Simulation summary

crystal & space group & system & observed & method & remark & result \\
\hline
K₆MnCl₈ & Fm3̄m & - & - & GGA-PBEsol & - & G_VRH 9.73 GPa; E_Hill 24.70 GPa; elastic tensor component C11 37.59 GPa; elastic tensor component C12 7.91 GPa; elastic tensor component C44 7.29 GPa; maximum zone-centre vibrational frequency of the computational cell 200.8 cm⁻¹ \\
CoGe & - & (100)-cut slab, thickness of about 11 Å, with substitution of the outermost Co by Pd & - & GGA-PBEsol & - & vacuum work function 4.72 eV \\
K2TaNbO6 & P4/mmm & Zr substituting for Ta, 1 in 4 & - & GGA-PBEsol & - & substitution energy E_sub 1.01 eV \\
Zr₃C₂N & P6₃22 & - & - & GGA-PBE & doubtful: it includes the strain energy of another functional's geometry & ΔE_mix vs. P63/mmc ZrN and P63/mmc ZrC 17.33 meV per atom \\
Sb₂S₃ & R3̄m & two-dimensional structure, 2 monolayers & bulk Sb2S3 (Pnma): smallest direct gap = 1.72 eV (single crystal, optical absorption) & HSE06@PBE & - & calculated lowest direct band-gap energy E_dir 0.860 eV \\
SnSb₂Te₄ & - & two-dimensional structure & - & GGA-PBE & - & ionization potential (IP) 4.88 eV \\
ordered W₀.₇₅Mo₀.₂₅Si₂(010) & Cmmm & 11.7 Å thick film & - & r²SCAN & - & average distance from each atom to its closest neighbor 2.544 Å; geometric slab thickness excluding atomic radii 10.22 Å; shortest interatomic distance 2.493 Å \\
YCu₂Ge₂(100) & I4/mmm & 4.0 Å thick film & - & GGA-PBEsol & - & E_surf 1.46 J/m^2 \\
Si₃C(112̄0) & R3m & 5.1 Å thick film & - & GGA-PBE & - & electronic DOS in a window of about ±0.2 eV centered on the Fermi energy 0.381 states/eV per atom \\
2H-SnS2 & P-3m1 & sheet, 2 layers & - & PBEsol+D3(BJ) & - & energy of cleavage 0.53 J/m^2 \\
GaAlO3 & R3m & sheet, 1 layer & - & rev-vdW-DF2 & - & energy of cleavage 0.65 J/m^2 \\
c-BP & - & substitutional Si impurity at the P site (SiP), substitution level 1/27 & - & MACE-MPA-0 (machine-learned potential) & - & substitution energy E_sub 1.33 eV \\
zinc-blende ZnS & - & - & volume = 19.84 Å³/atom (diffraction) & PET-OMAD-S (machine-learned potential) & - & volume per atom 19.2 Å³ per atom \\
MoO3-II & P21/m & sheet, 1 layer & MoO3 (Pnma): ionisation energy = 9.5 eV & GGA-PBE & - & ionization potential (IP) 8.45 eV \\
CuAl₇ & Cmmm & - & - & GGA-PBE & - & electronic DOS in a window of about ±0.4 eV centered on the Fermi energy 0.374 states/eV per atom \\
AuAg₃(0001) & P6₃/mmc & 9.4 Å thick film & - & LDA & - & vacuum work function 5.06 eV \\
IrSi & P2₁3 & - & - & GGA-PBEsol & - & lattice parameter a 4.729 Å \\
Sc₂BC₂ & Fmmm & - & - & GGA-PBEsol & - & electronic DOS in a window of about ±0.4 eV centered on the Fermi energy 0.357 states/eV per atom \\
PtCuAl₃ & P3m1 & neutral Al vacancy (VAl) (next to 6 Al, 3 Cu and 2 Pt), 45-atom supercell at +2% equibiaxial strain parallel to (0001), pure elements as reservoirs & - & LDA & doubtful: it includes the strain energy of another functional's geometry & defect formation enthalpy ΔHf 1.51 eV \\
MoSeTe & - & two-dimensional structure & - & GGA-PBEsol & - & maximum zone-centre vibrational frequency of the computational cell 326.5 cm⁻¹ \\
ordered Hf₀.₂₅Zr₀.₇₅N(112̄0) & P6̄m2 & 6.3 Å thick film & - & GGA-PBEsol & - & E_surf 2.76 J/m^2 \\
SnSiGe2 & P-4m2 & Sb substituting for Sn, 25% Sb & - & SCAN & - & calculated occupied-unoccupied gap 0.000 eV \\
Al₂NP(112̄0) & P3m1 & 3.5 Å thick film & - & LAK & - & electron affinity 2.93 eV \\
Ca₂NF(112̄0) & R3̄m & 3.5 Å thick film & - & HSE06@PBE & - & calculated VBM–CBM gap 1.60 eV \\
CaYAgGe(100) & C2/m & 5.5 Å thick film & - & MACE-MPA-0 (machine-learned potential) & - & E_surf 0.57 J/m^2 \\
Mg5CdO6 & C2/m & (100) surface, 13.9 Å film & - & r²SCAN & - & electron affinity 3.02 eV \\
CoTa₂O₆(001) & P4₂/mnm & 9.0 Å thick film & - & GGA-PBEsol & - & E_surf 2.20 J/m^2 \\
monoclinic NiTi & - & - & - & r²SCAN+rVV10 & - & electronic DOS in a window of about ±0.2 eV centered on the Fermi energy 0.567 states/eV per atom; average electron speed at the Fermi level 2.602 10⁵ m/s \\
ZrPtS₂Se₂ & Pm & - & - & r²SCAN & doubtful: it includes the strain energy of another functional's geometry & enthalpy of formation -0.97 eV per atom \\
2H-TaS₂ & - & two-dimensional structure, 4 monolayers & TaS2 (P63/mmc): work function = 5.6 eV & SCAN & - & vacuum work function 6.14 eV \\
Ge-III(001) & - & H-terminated 3.6 Å slab & - & HSE06 & doubtful: the cells may differ in a second way, such as a distortion that only some of them made, so their differences needn't come from the stated change & ionization potential (IP) 6.27 eV \\
KNaTeO₃ & P3 & - & - & MS2 & - & calculated VBM–CBM gap 3.68 eV \\